DFT results

Calculations on the ordered TaW₀.₈Mo₀.₂ (101) surface (P4/mmm, #123) (12.6-Å-thick slab) with HSE06 (remark: doubtful: it includes the strain energy of another functional's geometry) yield a surface energy of 3.6 J/m2.
Calculations on Cs₆Sn₂BiSb₅ (P1, #1) with r2SCAN yield a volume of 46 Å³/atom.
With r²SCAN+SOC, we obtain for Sn_Sb in In₄N₂PSb (Amm2, #38) (1-in-4 replacement) (remark: doubtful: it includes the strain energy of another functional's geometry) a substitution energy of 0.0 eV.
With SevenNet-l3i5 (machine-learned potential), we obtain for Sc4AlInSi4 (P4/m) a transverse speed of sound in a polycrystal of 3.189 km/s and an elastic Debye temperature of 403.7 K.
Calculations on I_Te (site 1 of 3) in Y₃GeTe₂ (C2/m, #12) (1-in-12 replacement) with HSE06 yield a density of states within about 0.4 eV of the Fermi level of 0.302 states/eV per atom.
Calculations on FrK2Au3Bi2 (R-3m) with HSE06 yield a calculated band gap of 1.4 eV.
With r2SCAN, we obtain for neutral V_Bi (site 1 of 2) in La₈SiBi₅ (I4̄, #82) (28-site supercell) a mean outward shift of the defect site's first shell of neighbours of -0.019 Å and a largest shift of a host atom of 0.121 Å.
With HSE06, we obtain for ScTi₂Ga₄ (I4/mmm, #139) (remark: doubtful: it includes the strain energy of another functional's geometry) an energy of formation of -0.6 eV/atom.
Calculations on Ga_Hf in hafnium disilicide (C2/c, #15) (1-in-10 replacement) with PBEsol yield a density of states within about 0.4 eV of the Fermi level of 0.259 states/eV per atom.
Calculations on neutral V_Ga (site 3 of 5) in ordered In₀.₃₇₅Ga₀.₆₂₅Se (P3m1, #156) (64-site supercell) with HSEsol (remark: doubtful: the moment doesn't fit the electron count, so bands are partly filled on this k-mesh) yield a calculated widest gap near the Fermi level of 0.819 eV, a calculated gap between filled and empty levels of 0.000 eV, a net spin moment of the cell of 0.644 μB and a largest spin moment on one atom of 0.054 μB.
With PBEsol, we obtain for BaIr2PdGa4 (R-3m) a calculated band gap of 0.0 eV.
With r²SCAN+D3(BJ)-ATM+SOC, we obtain for Sn₃PtS₈ (P3̄m1, #164) an energy of formation of -0.6 eV/atom.
With OFR2, we obtain for Au2Ag7Ga2 (C2/m) (remark: doubtful: it includes the strain energy of another functional's geometry) an energy of formation of 0.0 eV/atom.
Calculations on Sn_Al (site 1 of 3) in WAl₅ (P6₃22, #182) (1-in-30 replacement) with PBEsol yield a density of states within about 0.4 eV of the Fermi level of 0.217 states/eV per atom.
With PET-OMat-S (machine-learned potential), we obtain for Ge_Si in SrRhCoSi₂ (I4̄m2, #119) (1-in-10 replacement) a substitution energy of 0.3 eV.
Calculations on neutral V_Ga in ordered In₀.₄Ga₀.₄Al₀.₂As (I4̄m2, #119) (30 atoms per supercell, pure elements as reference) with PET-OMat-S (machine-learned potential) yield a defect formation energy of 3.0 eV.
With PBEsol, we obtain for the TiNi₂Ga (110) surface (P4/mmm, #123) (6.4-Å-thick slab) a work function of 4.5 eV.
With EV93, we obtain for neutral Fᵢ in B₂PSb (R3m, #160) (32-site supercell) (remark: doubtful: the moment doesn't fit the electron count, so bands are partly filled on this k-mesh) a net spin moment of the cell of 0.777 μB and a largest spin moment on one atom of 0.125 μB.
Calculations on Rb₂PuCl₆ (P3̄m1, #164) with HSE06 yield a calculated band gap of 2.9 eV.
With HSE06, we obtain for Ca₃MnNiO₆ (R3̄c, #167) (remark: not the ground state) a calculated widest gap near the Fermi level of 4.214 eV, a calculated gap between filled and empty levels of 4.214 eV and a largest spin moment on one atom of 2.707 μB. Measurements on it find an ordered moment of 2.2 μB (for Mn, neutron powder diffraction).
With PBEsol, we obtain for neutral V_Cu (next to 4 Co and 5 Ti) in Ti₃MoCo₂Cu₂ (P4mm, #99) (32-site supercell) a mean outward shift of the defect site's first shell of neighbours of -0.045 Å and a largest shift of a host atom of 0.179 Å.
With r2SCAN, we obtain for Pd₈ON₁₅ (P1, #1) (dopants far apart) (remark: doubtful) an interaction energy of the pair (negative for attraction) of -0.061 eV.
Calculations on MgNi₆P₄ (P6̄m2, #187) with r2SCAN yield a density of states within about 0.4 eV of the Fermi level of 0.482 states/eV per atom.
Calculations on Hg_Ag in YAgS₂ (P2/m, #10) (1-in-8 replacement) with r2SCAN (remark: doubtful: it includes the strain energy of another functional's geometry) yield a substitution energy of 1.0 eV.